Computed values

[DFT-PBEsol] RbK2ReO4 in I-4, +1.6% biaxial strain in the (001) plane: energy relative to the unstrained cell = 2.022 meV/atom, mean in-plane stress, positive in tension = 1.048 GPa
[DFT-PBEsol] tetragonal zircon VBiO4: volume = 14.2 Å³ per atom [measured: volume = 14.63 Å³/atom (diffraction)]
[DFT (r2SCAN)] Heusler Co2MnGa in Fm-3m, +2% biaxial strain in the (111) plane: volume = 11.8 Å³ per atom
[DFT (r2SCAN)] chalcopyrite MgSiN2 in I-42d, +3% uniaxial strain along [110]: energy relative to the unstrained cell = 5.634 meV/atom, uniaxial stress, positive in tension = 5.807 GPa